[DFT-r2SCAN] Co3PdAs2 [#99]: calculated VBM–CBM gap = 0.00 eV
[DFT-HSE06] Na4Ni3AuF12 [#14]: calculated VBM–CBM gap = 2.24 eV
[DFT-r2SCAN] calcium titanate (CaTiO3) [#148]: volume per atom = 12.1 Å³/atom [measured: CaTiO3 (Pnma): volume 11.17 Å³/atom (298 K, diffraction)]
[DFT-r2SCAN] Mn2CrTe3 [Ibam]: energy lowering from the most stable collinear to a spiral spin structure = 1.8 meV per magnetic atom, turn angle per unit length of the magnetic spiral = 321 ° per nm, real-space periodicity of the spiral magnetic order = 11 Å, deviation from collinearity of the nearest mutually rotated spins in the spin spiral = 15 degrees
[r²SCAN+U] ramsdellite manganese dioxide [#62]: largest altermagnetic band splitting = 0.24 eV, average altermagnetic (AM) splitting of opposite-spin bands = 0.028 eV, energy of the lowest non-altermagnetic order relative to the lowest altermagnetic order = 7.1 meV per magnetic atom
[DFT-r2SCAN] Cu4In2GaAlS8 [#81]: shear modulus = 32 GPa, modulus of elasticity = 85 GPa
[r²SCAN+U+rVV10] CoWO4(CO2) [#7]: formation enthalpy = -1.75 eV/atom
[r²SCAN+U] Cu5FeSc6O13 [#187]: incompressibility = 157 GPa